Calculated properties

Within GFN1-xTB (tight binding), ordered Ge₀.₄Si₀.₆ (#8) (P = 2 GPa) is found to have a hole mass (harmonic mean over directions) of 0.214 m_e. alpha-mercury(I) molybdate (uniaxial [001] strain of +0.8%) was studied in LDA, where its hole mass (harmonic mean over directions) equals 0.525 m_e. NaIO₂H₂ (#63) (at the lattice parameters of NaIO₂F₂) was studied in PBEsol (remark: doubtful), where its hole mass (harmonic mean over directions) equals 1.288 m_e. Pb2SbTaO6 (Amm2) was studied in PBE, where its hole mass (harmonic mean over directions) equals 0.474 m_e. Within PBEsol, CsLuScCAs (P42mc) is found to have a hole mass (harmonic mean over directions) of 0.745 m_e and an energy relative to the P4mm order of 1.032 meV/atom. ordered Na₀.₅Li₂.₅Bi (#156) was studied in PBEsol, where its hole mass (harmonic mean over directions) equals 0.202 m_e, its shear modulus (Hill average) equals 18.25 GPa, its Young's modulus (Hill average) equals 43.88 GPa, its elastic constant C11 equals 59.15 GPa and its elastic constant C12 equals 14.08 GPa. Within PBEsol, sodium chromium oxide (#12) is found to have a hole mass (harmonic mean over directions) of 2.313 m_e and a largest spin moment on one atom of 2.682 μB. Within LDA, Ga₂Zn₃O₆ (#160) is found to have a hole mass (harmonic mean over directions) of 0.844 m_e. Within PBE+U, rutile nickelous fluoride (#136) (biaxial ε∥ = +1.6%, (001) plane) (remark: doubtful) is found to have a hole mass (harmonic mean over directions) of 2.117 m_e. double perovskite ReSr₂LiO₆ (#225) was studied in r2SCAN (remark: doubtful), where its hole mass (harmonic mean over directions) equals 1.613 m_e. NaLi7O4 (P-43m) was studied in PBEsol (remark: doubtful), where its hole mass (harmonic mean over directions) equals 1.522 m_e. hafnium germanate (#65) (biaxial ε∥ = -1%, (001) plane) was studied in PBE, where its hole mass (harmonic mean over directions) equals 1.628 m_e. K2NaAlF6 (Fm-3m) (+1.5% biaxial strain in the (111) plane, other dimensions held) was studied in GLLB-SC (remark: doubtful), where its hole mass (harmonic mean over directions) equals 4.233 m_e. Li2ZnTiH8 (P-1) (at 5 GPa) was studied in PBEsol (remark: doubtful: the gap is so narrow that the bands may be inverted), where its hole mass (harmonic mean over directions) equals 0.865 m_e. CdBaPF (#129) was studied in PBEsol, where its hole mass (harmonic mean over directions) equals 0.432 m_e. InAlS3 (P63/mmc) was studied in r2SCAN, where its hole mass (harmonic mean over directions) equals 0.883 m_e. aluminium nitride was studied in r2SCAN+D4, where its hole mass (harmonic mean over directions) equals 0.683 m_e. Within r2SCAN, Lu₂LaSbO₆ (#155) is found to have a hole mass (harmonic mean over directions) of 2.014 m_e. Within r2SCAN+rVV10, ordered GeS₀.₂₅Se₀.₇₅ (#25) (remark: doubtful) is found to have a hole mass (harmonic mean over directions) of 0.116 m_e. Within PBE, NbLuLa₂O₇ (#40) is found to have a hole mass (harmonic mean over directions) of 1.492 m_e. ordered KSn₀.₅Ge₀.₅Cl₃ (#6) (biaxial ε∥ = +1.5%, (100) plane) was studied in LAK (remark: doubtful), where its hole mass (harmonic mean over directions) equals 0.896 m_e. rock-salt silver monochloride was studied in PBE, where its hole mass (harmonic mean over directions) equals 0.703 m_e. Within PBE, 4H-carborundum (#186) (biaxial ε∥ = -0.8%, (112̄0) plane) is found to have a hole mass (harmonic mean over directions) of 0.652 m_e. When unstrained SiC (4H, P63mc) is measured, the hole mass is 1 m_e (300 K). chromium thiobromide (#59) was studied in r2SCAN, where its hole mass (harmonic mean over directions) equals 1.057 m_e and its largest spin moment on one atom equals 2.822 μB. In experiments on CrSBr (Pmmn), the ordered moment is 3.09 μB (for Cr, at 1.8 K, by neutron diffraction, on a powder). CuNaS (#129) (biaxial ε∥ = +3%, (001) plane) was studied in LDA, where its hole mass (harmonic mean over directions) equals 0.293 m_e, its energy relative to the unstrained cell equals 8.478 meV/atom and its mean in-plane stress, positive in tension equals 2.849 GPa. Within PBE, ordered SnGe₀.₅Si₁.₅N₄ (#6) (remark: doubtful) is found to have a hole mass (harmonic mean over directions) of 1.810 m_e. ordered Sn₀.₅Ge₀.₂₅Si₀.₂₅O₂ (#6) (biaxial ε∥ = +1.5%, (001) plane) was studied in PBEsol, where its hole mass (harmonic mean over directions) equals 1.522 m_e, its energy relative to the unstrained cell equals 4.114 meV/atom and its mean in-plane stress, positive in tension equals 4.492 GPa. Within PBE+D3(BJ), ordered W₀.₅Mo₀.₅S₂ (#160) (biaxial ε∥ = +0.75%, (0001) plane) is found to have a hole mass (harmonic mean over directions) of 0.625 m_e, an energy relative to the unstrained cell of 1.613 meV/atom and a mean in-plane stress, positive in tension of 2.138 GPa. ordered Mg₀.₅Zn₀.₅O (#160) (biaxial ε∥ = -2.25%, (101̄0) plane) was studied in PBEsol (remark: doubtful), where its hole mass (harmonic mean over directions) equals 0.707 m_e. thortveitite-type indium digermanate (#12) (uniaxial [010] strain of -2%) was studied in rev-vdW-DF2 (remark: doubtful), where its hole mass (harmonic mean over directions) equals 1.197 m_e. aluminum orthoniobate (#65) was studied in PBE, where its hole mass (harmonic mean over directions) equals 1.713 m_e, its shear modulus (Hill average) equals 115.7 GPa, its Young's modulus (Hill average) equals 292.1 GPa, its Poisson's ratio (Hill average) equals 0.262 and its longitudinal speed of sound in a polycrystal equals 8.637 km/s. GaInHgTe₄ (#82) (ε_biax = +2.25% in the (001) plane, all other strains zero) was studied in PBE, where its hole mass (harmonic mean over directions) equals 0.177 m_e, its energy relative to the unstrained cell equals 4.947 meV/atom and its mean in-plane stress, positive in tension equals 0.935 GPa.